With PBEsol, we obtain for orthorhombic BaCdSn2 [Amm2, orthorhombic] a D(E) averaged from about 0.2 eV below to about 0.2 eV above EF of 0.443 states/eV per atom and a mean magnitude of the group velocity on the Fermi surface of 6.019 10⁵ m/s.
Calculations on 1T-SnSe2 [P-3m1] with PBE+D3(BJ) yield a ΔEf of -0.4 eV atom⁻¹. Experiment gives it a formation enthalpy of -124.7 kJ/mol (298 K).
With HSE06@PBE, we obtain for monoclinic BaGa2As2 [P21/c, monoclinic] (biaxially strained by -3% in the (010) plane) a calculated direct band gap of 1.872 eV.
With PBE+U, we obtain for hexagonal K3FeNi2F9 [P63/mmc, hexagonal] a ΔEf of -2.7 eV atom⁻¹.
With PBE, we obtain for monoclinic Ta3VC4 [C2/m, monoclinic] (lattice fixed to that of Ta3NbC4) a total magnetic moment per atom of 0.0 Bohr magnetons per atom.
With LDA, we obtain for hexagonal SiC [P-6m2, hexagonal] (biaxially strained by +2.4% in the (0001) plane) an energy relative to the unstrained structure of 32.93 meV per atom and a mean biaxial stress (tension positive) of 15.68 GPa.
Calculations on wurtzite InSb (initial space group Cmc21) with vdW-DF-C09 yield a mean atomic volume of 35 A^3/atom. As measured, InSb (F-43m) has a volume of 34.12 Å³/atom (diffraction).
Calculations on orthorhombic Ba2ZrTiO6 [Pmm2, orthorhombic] (pressurized to 6 GPa) with r2SCAN+D3(BJ)-ATM yield a calculated energy gap of 2.8 eV. As measured, Ba2ZrTiO6 (alloy, Pm-3m) at ambient pressure has a band gap of 3.3 eV (diffuse reflectance).